According to PBE, tetragonal LaIn2Sn2 (P4/m) has a net magnetic moment of 0.00 μB/atom.
According to r2SCAN+U, monoclinic NaZr2VF11 (C2/m) has a spin polarisation of a current along its best direction of 0.0 %, a largest altermagnetic splitting of 0.00 eV and a mean altermagnetic splitting of 0.000 eV.
At the r2SCAN+U+rVV10 level, Rb2CoI4 (P21/m) shows a largest atomic moment of 2.58 μB, a magnetisation of 0.00 T and a lead of parallel spins over the best other order of -3 meV per magnetic atom.
According to r2SCAN+U, monoclinic Ga2Cr3O8 (C2/m) has a volume of 10.9 Å³/atom.
According to r2SCAN, tetragonal germanium(IV) fluoride (I4/mmm) (spin-restricted) has a density of 4.19 g/cm³ and a cohesive energy of 3.99 eV/atom. Experiment gives GeF4 (I-43m) a density of 3.148 g/cm³ (solid).
According to r2SCAN+rVV10, rhombohedral CsScSe2 (R-3m) has an energy to give off solid Se of 3.31 eV per Se atom and a mass that the first step gives off as Se of 7.8 %.
At the r2SCAN level, orthorhombic ScAl (Cmcm) shows a shear modulus of 54 GPa and a Young's modulus of 131 GPa.
At the r2SCAN+rVV10 level, orthorhombic Y4BiO4Cl (Cmmm) shows a formation energy of -3.24 eV/atom.
At the HSE06+D3 level, cubic Lu2CdSe4 (Fd-3m) shows a net magnetic moment of 0.00 μB/atom.
At the r2SCAN level, tetragonal UAlSi (I-4m2) shows a formation energy of -0.34 eV/atom.
According to r2SCAN+rVV10, orthorhombic IrSeBr (Pnma) has a net magnetic moment of 0.00 μB/atom.
According to HSE06, tetragonal NaAcS2 (I41/amd) has a formation energy of -2.02 eV/atom.
At the r2SCAN level, orthorhombic BaCu2O4 (Fmmm) shows a bulk modulus of 68 GPa.
According to r2SCAN, trigonal FeCrSe2 (P-3m1) has a formation energy of -0.49 eV/atom.
According to r2SCAN, monoclinic CuZr3S6 (Cm) has a volume of 20.7 Å³/atom.
At the r2SCAN level, hexagonal EuPt2 (P63/mmc) shows a largest atomic moment of 6.80 μB, a magnetisation of 1.38 T, a size of the spin polarisation at Fermi level of 66 % and a lead of parallel spins over the best other order of 28 meV per magnetic atom. In experiments on EuPt2 (Fd-3m), the ordered moment is 7 μB (single crystal, for Eu, magnetization) and the net moment is 2.33 μB/atom (by magnetisation measurements, on a single crystal).
At the r2SCAN+U level, Pt2TiO6 (P42/mnm) (no spin) shows a volume of 10.8 Å³/atom.
According to PBE, GdAu3 (Fm-3m) has a volume of 21.0 Å³/atom.
According to HSE06, antifluorite cuprous sulfide has a computed least direct gap of 0.37 eV. When Cu2S (γ (chalcocite), P21/c) is measured, the smallest direct gap is 1.83 eV (film, 300 K, transmission and reflection).
At the r2SCAN level, tetragonal AgPaF6 (P42/m) shows a volume of 14.9 Å³/atom.
At the r2SCAN level, Ba2ScOsO6 (R-3m) shows a density of 7.37 g/cm³, an energy above competing phases of 38 meV/atom and a cohesive energy of 6.08 eV/atom.
At the r2SCAN+rVV10 level, orthorhombic BiCdO2Br (Cmcm) shows a formation energy of -1.27 eV/atom.
At the r2SCAN+rVV10 level, trigonal KNa5O3 (P3m1) shows a volume of 15.3 Å³/atom.
At the PBE level, tI-Na2ZnSn5 shows a density of 4.92 g/cm³, an energy above competing phases of 12 meV/atom, a cohesive energy of 2.49 eV/atom and a states at Fermi level of 0.05 per eV per atom.